In experiments on CuAlCr4S8 (F-43m), the ordered moment is 2.2 μB (for Cr, 2 K, powder neutron diffraction). Calculations on CuAlCr4S8 (F-43m) with LDA+U yield a max. atomic spin moment m_s of 3.104 Bohr magnetons.

With PBE, we obtain for the neutral Al vacancy (V_Al) (site 2 of 4) in monoclinic InAl2N3 (Cm, no. 8) (36-atom supercell) (remark: doubtful) a max. atomic spin moment m_s of 0.439 Bohr magnetons.

Calculations on CrBO3 (R-3c) with PBE+U yield a max. atomic spin moment m_s of 3.003 Bohr magnetons.

Calculations on tetragonal EuAlGa3 (I4mm, no. 107) with PBE yield a max. atomic spin moment m_s of 6.555 Bohr magnetons and a ΔH_mix relative to EuGa4 (I4/mmm) and EuAl4 (I4/mmm) of -3.400 meV per atom.

With PBE, we obtain for an ultrathin sheet of Mn2P2Se5S (remark: not the ground state) a max. atomic spin moment m_s of 3.917 Bohr magnetons.

Calculations on an ultrathin sheet of rhombohedral NiBr2 (R-3m, no. 166) (3-layer) with HSE03 yield a max. atomic spin moment m_s of 1.586 Bohr magnetons.

With LDA, we obtain for orthorhombic CdAlCrS4 (Imma, no. 74) a max. atomic spin moment m_s of 2.694 Bohr magnetons.

Calculations on Ba2Mn3As2O2 (I-4m2) with HSE06 yield a max. atomic spin moment m_s of 3.976 Bohr magnetons.

With PBEsol, we obtain for the neutral As vacancy (V_As) in hexagonal Sr2TlAsI2 (P-6m2, no. 187) (biaxially strained by +0.75% in the (0001) plane (ordered-cell indices), supercell of 24 atoms) a max. atomic spin moment m_s of 0.017 Bohr magnetons.

With LDA, we obtain for triclinic CaFeP2O7 (P-1, no. 2) a max. atomic spin moment m_s of 3.706 Bohr magnetons.

Calculations on monoclinic NiPO3 (C2/m, no. 12) with HSEsol (remark: not the ground state) yield a max. atomic spin moment m_s of 1.714 Bohr magnetons.

With rev-vdW-DF2, we obtain for an ultrathin sheet of CdI2-type MnI2 (1 layer thick) (remark: not the ground state) a max. atomic spin moment m_s of 4.341 Bohr magnetons.

As measured, CuSeO4 (Pnma) has an ordered moment of 0.9 μB (for Cu, 7.2 K). Calculations on orthorhombic CuSeO4 (Cmcm, no. 63) with PBE+D3(BJ) yield a max. atomic spin moment m_s of 0.651 Bohr magnetons.

Calculations on the neutral Al vacancy (V_Al) (next to 1 Al and 3 S) in hexagonal ordered AlSe0.5S0.5 (P-6m2, no. 187) (biaxially strained by +1.5% in the (0001) plane (ordered-cell indices), supercell of 32 atoms) with PBE+D3 yield a max. atomic spin moment m_s of 0.068 Bohr magnetons.

In the lab, SrCoO2.5 (Ima2) shows an ordered moment of 3.12 μB (for Co, give or take 0.13, the larger of two, on the octahedral site, at 10 K, by neutron diffraction, on a powder). Calculations on tetragonal Sr2Co2O5 (P4/mmm, no. 123) with PBE yield a max. atomic spin moment m_s of 2.193 Bohr magnetons.

In the lab, Co2FeSi (Fm-3m) shows an ordered moment of 2.6 μB (L2_1 full Heusler, for Fe, 300 K, XMCD at L2). With PBE, we obtain for cubic Co2FeSi (Fm-3m, no. 225) a max. atomic spin moment m_s of 2.736 Bohr magnetons.

With PBE+U, we obtain for LiMnVO4 (Cmcm) (remark: not the ground state) a max. atomic spin moment m_s of 4.609 Bohr magnetons.

With AM05, we obtain for K2ReI4Cl2 (I4/mmm) a max. atomic spin moment m_s of 2.315 Bohr magnetons.

With PBEsol, we obtain for trigonal Gd2O2Se (P-3m1, no. 164) a max. atomic spin moment m_s of 6.781 Bohr magnetons.

Calculations on a neutral Ga vacancy (site 1 of 5) in Ga5AlSb6 (P3m1) (36-atom cell) with LDA yield a max. atomic spin moment m_s of 0.199 Bohr magnetons.

As measured, Cr2O3 (R-3c) has an ordered moment of 2.76 μB (corundum, for Cr). With LDA, we obtain for rhombohedral Cr2O3 (R-3c, no. 167) a max. atomic spin moment m_s of 2.688 Bohr magnetons.

Calculations on the (001) surface plane of orthorhombic GdScO3 (film thickness 10.9 Å) with PBEsol yield a max. atomic spin moment m_s of 6.796 Bohr magnetons.

Calculations on a N dopant on an O site (N_O) (next to 2 Nb) in monoclinic TaNbO5 (P2/m, no. 10) (1/20 substitution) with PBE (remark: doubtful) yield a max. atomic spin moment m_s of 0.461 Bohr magnetons.

With LDA, we obtain for monoclinic TiIrBr6 (C2/c, no. 15) a max. atomic spin moment m_s of 0.729 Bohr magnetons.